Calculated properties

With PBE, we obtain for the Y2O3 (0001) surface (R-3c, #167) (thickness t = 12.7 Å) an ionization energy of 3.43 eV.
With PBEsol, we obtain for the VNbO4 (110) surface (I41md, #109) (thickness t = 4.7 Å) an ionization energy of 5.07 eV.
With PBEsol, we obtain for the Th2S3-type Ti2O3 (100) surface (thickness t = 3.9 Å) an ionization energy of 4.47 eV.
Calculations on the (100) surface of cristobalite-type BAsO4 (I-4) (9.0 Å film) with PBE yield an ionization energy of 8.43 eV.
Calculations on the 4H-Ge (0001) surface (6.7 Å layer with hydrogen surface passivation) with RPBE yield an ionization energy of 4.66 eV.
Measurements on SiO2 (amorphous) find an ionisation energy of 9.4 eV. Calculations on a (110) slab of orthorhombic tridymite (SiO2) (C2221, #20) (thickness t = 4.4 Å) with r²SCAN+rVV10 yield an ionization energy of 8.74 eV.
Calculations on the (11-20) surface of Ga2NAs (R3m) (7.2 Å film) with PBEsol yield an ionization energy of 4.92 eV.
Calculations on the GaAl2As3 (100) surface (I-4m2, #119) (thickness t = 6.0 Å) with LDA yield an ionization energy of 5.30 eV.
In experiments on SnS (Pnma), the ionisation energy is 4.71 eV (single crystal, 300 K, XPS). With LDA, we obtain for a nanosheet of herzenbergite (SnS) (3-layer-thick film) an ionization energy of 4.92 eV.
With HSE06, we obtain for the GdCl3 (0001) surface (P63/m, #176) (thickness t = 8.1 Å) an ionization energy of 9.07 eV.
Experiment gives the (110) surface of GaAs (F-43m) an ionisation energy of 5.56 eV ((110) face). With WC, we obtain for the zinc-blende GaAs (110) surface (F-43m, #216) (thickness t = 8.0 Å) an ionization energy of 4.98 eV.
Calculations on a (100) surface slab of CsNa2BO3 (thickness ≈ 9 Å, S substituted for the outermost O) with RPBE yield an ionization energy of 3.21 eV.
Calculations on a nanosheet of CdPTe3 (R-3, #148) (2-layer-thick film) with rev-vdW-DF2 yield an ionization energy of 5.28 eV.
Measurements on HgTe (F-43m) find an ionisation energy of 5.5 eV (photoelectric threshold). Calculations on the (10-10) surface of HgTe (P3221) (15.1 Å film) with HSE06@PBE yield an ionization energy of 5.53 eV.
Calculations on the HfSiC2 (11-20) surface (P3m1, #156) (thickness t = 10.1 Å) with WC yield an ionization energy of 3.82 eV.
With LDA, we obtain for the SiGe (11-20) surface (R-3m, #166) (9.9 Å layer with hydrogen surface passivation) an ionization energy of 4.61 eV.
With revPBE+D3(BJ), we obtain for a (110) slab of argutite (GeO2) (thickness t = 6.3 Å) an ionization energy of 7.93 eV.
With PBEsol, we obtain for the (100) surface of SnGeO4 (Cmmm) (6.5 Å film) an ionization energy of 8.18 eV.
With r²SCAN+D3(BJ), we obtain for a nanosheet of Si3GeC2O4 (C2, #5) (layer number N = 1) (remark: doubtful) an ionization energy of 6.95 eV.
With vdW-DF-cx, we obtain for the (110) surface of HfZrO4 (I41/a) (5.4 Å film) an ionization energy of 5.17 eV.
Calculations on the (010) surface of ZrTiO4 (P21212) (10.3 Å film) with revPBE yield an ionization energy of 6.60 eV.
With optB86b-vdW, we obtain for the (11-20) surface of CdZnSSe (R3m) (12.0 Å film) an ionization energy of 5.77 eV.
Calculations on a sheet of MoSeS (C2/m) (2 layers) with HSE06@PBE yield an ionization energy of 5.42 eV.
With PBE, we obtain for the BaSrF2Cl2 (110) surface (Imma, #74) (thickness t = 6.5 Å) an ionization energy of 6.51 eV.
With HSEsol, we obtain for a nanosheet of WMoSe4 (Pmmn, #59) (layer number N = 1) an ionization energy of 5.67 eV.
Calculations on a nanosheet of BiSbSe2Te (R3m, #160) (layer number N = 1) with r²SCAN+D4 yield an ionization energy of 5.76 eV.
With LDA, we obtain for the 4H-SiC (10-10) surface (10.7 Å layer with hydrogen surface passivation) an ionization energy of 4.95 eV.
Calculations on the (11-20) surface of LiBC (P63/mmc) (6.9 Å film) with PBE yield an ionization energy of 4.47 eV.
With PBE+D3(BJ), we obtain for a neutral Te antisite on the Se site (Te_Se) in a sheet of Al2TeSe (36-atom host supercell) (remark: doubtful) an ionization energy of 5.24 eV.
Calculations on a nanosheet of W3SeS5 with LDA (remark: doubtful) yield an ionization energy of 5.95 eV.
Calculations on the Hg2ZnTe3 (010) surface (Imm2, #44) (thickness t = 20.6 Å) with PBEsol yield an ionization energy of 4.97 eV.
Calculations on the antifluorite Li2S (110) surface (thickness t = 10.1 Å) with BLYP yield an ionization energy of 5.20 eV.